DFT results

At the PET-OMat-S (machine-learned potential) level, ordered ScTaAl1.5Ga0.5Si2 (No. 5) (-1% (001) biaxial strain) shows a volume of 16.3 Å³ per atom.
In experiments on SiC (R3m), the volume is 10.33 Å³/atom (diffraction). At the DFT-r2SCAN level, 4H-SiC shows a volume of 10.3 Å³ per atom.
At the DFT-PBE level, In2GaAs3 (No. 156) shows a volume of 27.7 Å³ per atom.
At the DFT-PBE level, HfGe2NbO8 (No. 21) shows a volume of 12.9 Å³ per atom.
Experiment gives SnO2 (P42/mnm) a volume of 11.91 Å³/atom (diffraction). At the AM05 level, SnO2 (No. 154) shows a volume of 17.8 Å³ per atom.
According to DFT (LDA), PbSn (No. 166) (+3% (10-10) biaxial strain) has a volume of 27.4 Å³ per atom.
According to DFT-PBE, ordered LiZnP0.5As0.5 (No. 160) has a volume of 16.8 Å³ per atom.
Measurements on HfN (Fm-3m) find a volume of 11.53 Å³/atom (diffraction). At the optB88-vdW level, rocksalt HfN (No. 225) shows a volume of 11.7 Å³ per atom.
In the lab, Nb3Si (Pm-3m) shows a volume of 18.79 Å³/atom (diffraction). At the DFT-PBE level, A15 Nb3Si (No. 223) shows a volume of 16.7 Å³ per atom.
According to DFT-PBEsol, Ti6VSiC4 (No. 187) (+3% (10-10) biaxial strain) has a volume of 12.4 Å³ per atom.
At the GFN1-xTB (tight binding) level, ordered InP0.5As0.25Sb0.25 (No. 8) shows a volume of 28.6 Å³ per atom.
According to DFT-PBEsol, TaNbC2 (Cm) (+1% uniaxial strain along [001]) has a volume of 11.0 Å³ per atom.
At the DFT-PBE level, ScVGe4 (No. 22) (-1% (010) biaxial strain) shows a volume of 16.3 Å³ per atom.
At the PBE+rVV10L level, Hf2CrN3 (No. 164) (+3% (0001) biaxial strain) shows a volume of 10.9 Å³ per atom.
In the lab, Al (Fm-3m) shows a volume of 16.60 Å³/atom (diffraction). At the revTPSS level, hcp Al (No. 194) shows a volume of 16.2 Å³ per atom.
According to PBE+D3(BJ), V2TaMoS8 (No. 187) (+0.75% (0001) biaxial strain) has a volume of 17.6 Å³ per atom.